crystal	symmetry	case	functional	remark	result	expt.
Lu2AlSn3O6	C2/m	-	DFT (r2SCAN)	-	mean density of states in a window of roughly ±0.4 eV centred on E_F 0.119 states/eV per atom; G_H 55.81 GPa; Hill-averaged Young's modulus 146.1 GPa; ν (Hill average) 0.309; longitudinal wave velocity of the polycrystalline aggregate 5.138 km/s; transverse elastic wave velocity in the polycrystal 2.701 km/s	-
Mn5Hg2S6Se	Imm2, #44	-	hybrid DFT (HSE06)	not the ground state	magnetic moment per atom 1.79 Bohr magnetons per atom	-
BaMgPF	P4/nmm, #129	-	PET-OMAD-S (machine-learned potential)	without LO-TO splitting	maximum zone-center phonon frequency (no LO-TO splitting) 361 cm-1	-
GaN	R3m	-1.6% biaxial strain in the (0001) plane	Tersoff (force field)	-	atomic volume 11.1 Å³ per atom	unstrained GaN (P63mc): volume 11.52 Å³/atom (diffraction)
Pd2Ni2GeSi	P4mm	-	LAK	-	mean density of states in a window of roughly ±0.2 eV centred on E_F 0.148 states/eV per atom	-
MoF3 (molybdenum trifluoride)	R-3c, #167	-	hybrid DFT (HSE06)	not the ground state	lowest ω_opt(Γ) (< 0 if imaginary) 104.8 cm-1	-
CaMg6In2	P4/mmm, #123	-	PET-OMat-S (machine-learned potential)	-	compression modulus 34 GPa	-
ZrSi2 (zirconium disilicide)	Cmcm, #63	+3% [100] uniaxial strain, lateral dimensions fixed	hybrid DFT (HSE06)	-	mean density of states in a window of roughly ±0.2 eV centred on E_F 0.264 states/eV per atom; strain energy per atom 11.50 meV atom⁻¹; σ_uniaxial (tensile > 0) 6.953 GPa	-
Al4TiGeO10	Amm2	-	hybrid DFT (HSE06)	-	computed minimum direct band gap 5.227 eV	-
SiTe (silicon monotelluride)	Cmc21, #36	-	HLE17	-	computed minimum direct band gap 0.754 eV	-
FeNi2S4	C2/m	-	DFT-PBEsol	doubtful: it relaxed to a cell whose proportions differ from the given one's by over 8%; without LO-TO splitting	maximum zone-center phonon frequency (no LO-TO splitting) 400 cm-1	-
RuNiP	P-62m, #189	-	AM05	doubtful: it includes the strain energy of another functional's geometry	ΔE_f -0.58 eV atom⁻¹	-
MgHg2BeTe4	P-4m2	-	HISS	-	lowest ω_opt(Γ) (< 0 if imaginary) 27.45 cm-1	-
Na3TaSe4	I-42m, #121	at 1.5 GPa	DFT (r2SCAN)	without LO-TO splitting	maximum zone-center phonon frequency (no LO-TO splitting) 283 cm-1	-
Heusler MnCo2Si	-	(001)-plane biaxial strain: -1%	DFT (r2SCAN)	-	mean density of states in a window of roughly ±0.2 eV centred on E_F 0.276 states/eV per atom; average electron speed at the Fermi level 5.687 10⁵ m/s; DOS spin polarization near E_F 99.33 %; maximum spin magnetic moment on a single atom 3.136 Bohr magnetons; strain energy per atom 2.256 meV atom⁻¹; ⟨σ_∥⟩ (tension positive) -3.439 GPa	unstrained MnCo2Si (L21, Fm-3m): ordered moment 3.6 μB (for Mn)
La3AlO	Pm-3m, #221	-	DFT (LDA)	-	mean density of states in a window of roughly ±0.2 eV centred on E_F 0.599 states/eV per atom	-
PbFe2I6	C2/m, #12	-	r2SCAN+rVV10	-	ΔE_f -0.70 eV atom⁻¹	PbFe2I6 (phase not stated): formation enthalpy -425.1 kJ/mol
BaCuInSn	R3m, #160	-	DFT-PBEsol	-	Θ_D (elastic) 207.4 K	-
CaZnSi2N4	I-4	-	PBEsol+U	-	mean electronic dielectric constant ε_∞ 5.311; directionally averaged long-wavelength refractive index 2.304; signed birefringence (n_ε − n_ω) -0.037	-
Ti2WC2Si	P-6m2, #187	-	DFT-PBEsol	-	atomic volume 11.7 Å³ per atom	-
hexagonal diamond silicon	P63/mmc, #194	shear strain of +4.5% between the [1-100] and [0001] directions	DFT (r2SCAN)	-	computed VBM–CBM gap 0.52 eV	unstrained Si (4-layer polytype, P63/mmc): band gap 1.2 eV (optical transmission)
Na2LiSb	P63/mmc, #194	-	mBEEF	-	direction-averaged hole mass m_h (harmonic mean) 0.524 mₑ	-
MgScCuSn	F-43m, #216	-	SOGGA11	-	lowest ω_opt(Γ) (< 0 if imaginary) 65.75 cm-1	-
HfIr2Zn	P4/mmm, #123	-	PET-MAD-S 1.6 (machine-learned potential)	-	G_H 83.07 GPa; Hill-averaged Young's modulus 221.2 GPa; c11 292.4 GPa; c12 173.2 GPa; c13 187.2 GPa; c33 290.1 GPa	-